Computed values

At the SCAN level, hexagonal diamond Si [P63/mmc] (+1% biaxial strain in the (0001) plane) shows a mean atomic volume of 20 A^3/atom. Experimentally, unstrained Si (Fd-3m) has a volume of 20.02 Å³/atom (diffraction).